DFT results

Sb at the Ti position (site 1 of 2) in BaSrTi$_2$O$_6$ [R3m] (1 of 6 replaced) was studied in PBEsol (remark: doubtful), where its total spin moment per cell equals 0.198 μB and its largest atomic spin magnetic moment equals 0.060 μB. Within PBEsol, the (110) surface of rock-salt ZnO [Fm-3m] (9.1 Å film) is found to have an E$_{vac}$ − E$_{CBM}$ of 5.18 eV. In experiments on ZnO (wurtzite, P63mc), the electron affinity is 4.57 eV (298 K). Within PBE, Sn substituting for Si in Ni3Si [Pm-3m] (1 in 8) (remark: doubtful) is found to have a DOS near E$_F$ (about ±0.4 eV) of 0.561 states/eV per atom. θ-TaN was studied in r2SCAN+SOC, where its DOS near E$_F$ (about ±0.2 eV) equals 0.019 states/eV per atom. Cu$_2$SnS$_3$ [Cc] was studied in LDA, where its lattice parameter along the a axis equals 6.527 Å, its b-axis lattice constant equals 11.29 Å, its cell length c equals 6.547 Å, its theoretical density equals 4.999 g/cc, its average nearest-neighbor distance equals 2.269 Å and its cell angle beta (conventional cell) equals 109.7 degrees. Experimentally, it has a = 6.653, b = 11.537, c = 6.665 Å (single crystal, single-crystal X-ray diffraction, on the paper's own axes) and a density of 4.708 g/cm³ (monoclinic, single crystal, X-ray density). ordered GeS$_{0.5}$Te$_{0.5}$ [Cm] was studied in PBE, where its minimum distance between any two atoms equals 2.493 Å. Bi at the Si position in ε-CoSi (1 of 16 replaced) was studied in PBE (remark: doubtful), where its substitution energy E$_{sub}$ equals 4.45 eV. Bi at the S position (next to 3 Mo) in MoHfS$_4$ [P$\bar{6}$m2] (with 6.25% bismuth) was studied in PBE+D3(BJ), where its lattice parameter along the a axis equals 3.358 Å, its cell length c equals 11.97 Å, its average bond length at the dopant site (3 nearest neighbors) equals 2.889 Å and its relative change in mean atomic volume equals 1.586 %. monoclinic Ga$_2$O$_3$ (100) (film 11.9 angstroms in thickness) was studied in PBE, where its E$_{vac}$ − E$_{CBM}$ equals 4.78 eV. Experiment gives the (100) surface of Ga2O3 (C2/m) an electron affinity of 4 eV (single crystal, (100) face, photoemission spectroscopy). Within r2SCAN, ordered AlP$_{0.4}$As$_{0.6}$ (100) [Imm2] (film 7.9 angstroms in thickness) is found to have an E$_{vac}$ − E$_{CBM}$ of 4.24 eV. In at the Zn position in Cd$_2$ZnS$_2$Se [P3m1] (1 of 4 replaced) was studied in PBE (remark: doubtful), where its total spin moment per cell equals 0.108 μB and its largest atomic spin magnetic moment equals 0.029 μB. fcc LaH$_3$ (110) (film 7.9 angstroms in thickness) was studied in PBE, where its surface energy per unit area equals 0.68 J/m².